Task: estimate the HSE06@PBE result for a MgKAs(100) slab (space group P4/nmm) (thickness t = 4.6 Å).
Answer: computed energy gap 1.60 eV

Task: estimate the DFT (LDA) result for a Bi(Se) center (next to 3 Mo) in MoTaSe4 (space group P-6m2) (on 1 of 16 sublattice sites) (remark: doubtful).
Answer: density of states within about 0.4 eV of the Fermi energy 0.525 states/eV per atom

Q: What does DFT-PBEsol give for Fe2CuO4 (space group I41/amd)?
A: The a is 5.696 angstrom and the length of lattice vector c is 8.054 angstrom.
When it is measured, a = 5.86, c = 8.7 Å (tetragonally distorted H1_1 (spinel)).

Q: What does DFT-PBEsol give for a MoW5(010) slab (space group Cmmm) (thickness t = 9.0 Å) (remark: doubtful)?
A: The density of states within about 0.2 eV of the Fermi energy is 0.829 states/eV per atom.

Q: What does DFT-PBEsol give for a wurtzite AlAs(10-10) slab (thickness t = 6.9 Å)?
A: The E_vac − E_CBM is 3.91 eV.
Experimentally, AlAs (F-43m) has an electron affinity of 3.5 eV (300 K).

Task: estimate the rev-vdW-DF2 result for a sheet of 3R-WS2 (space group R3m) (1 layer).
Answer: ionization potential 5.88 eV
Experiment gives WS2 (R3m) an ionisation energy of 5.74 eV (film, 1 layer).

Q: What does DFT-PBEsol give for a neutral V(Zr) center in TiZrHfN3 (space group Imm2) (30-site supercell)?
A: The mean radial shift ⟨Δr⟩ of the defect's first neighbours (negative if inward) is 0.055 angstrom and the maximum host-atom displacement is 0.131 angstrom.

Q: What does MACE-MPA-0 (machine-learned potential) give for Co5Ir (space group Cmmm)?
A: The V/N is 11.7 Å^3/atom.

Q: What does DFT-PBE give for a NiCoSi2(010) slab (space group Pmc21) (thickness t = 17.5 Å)?
A: The surface energy σ is 2.91 J/m².

Q: What does MACE-MPA-0+D3(BJ) (machine-learned potential) give for Bi2SeSCl2 (space group Pmc21) (remark: doubtful: it relaxed to a cell whose proportions differ from the given one's by over 8%)?
A: The VRH shear modulus G is 9.42 GPa, the Young's modulus (Voigt–Reuss–Hill average) is 25.19 GPa, the max. Γ phonon freq. (computed cell) is 269.9 cm-1, the formation energy referenced to the Pnma phases of BiSCl and BiSeCl is 8.742 meV/atom and the Poisson's ratio (Hill) is 0.337.

Task: estimate the BLYP result for a C(N) center in LiH2N (space group C2) (on 1 of 8 sublattice sites).
Answer: computed maximum gap around the Fermi energy 1.612 eV and computed E_LUMO − E_HOMO 1.333 eV

Q: What does MACE-MPA-0 (machine-learned potential) give for a Hf4N3(11-20) slab (space group R3m) (thickness t = 8.0 Å)?
A: The surface energy σ is 2.02 J/m².

Task: estimate the PBE+D3(BJ) result for MoSSe (space group P-3m1).
Answer: computed energy gap 0.57 eV
Experimentally, MoSSe (Janus 1H monolayer, P3m1) has an optical gap of 1.75 eV (monolayer, 77 K, photoluminescence).

Task: estimate the DFT-PBE result for an In2PAs(11-20) slab (space group R-3m) (thickness t = 7.8 Å) (remark: doubtful: the k-mesh, or the interpolation on it, may be too coarse).
Answer: density of states within about 0.2 eV of the Fermi energy 0.447 states/eV per atom

Task: estimate the DFT-PBE result for Cl substituting for Se in MoSeTe (space group P-6m2) (1 in 8).
Answer: computed maximum gap around the Fermi energy 0.436 eV and computed E_LUMO − E_HOMO 0.000 eV

Q: What does HSE03 give for a chalcopyrite ZnSiAs2(110) slab (thickness t = 7.9 Å)?
A: The computed energy gap is 0.99 eV.
In the lab, bulk ZnSiAs2 (I-42d) shows a band gap of 1.7 eV.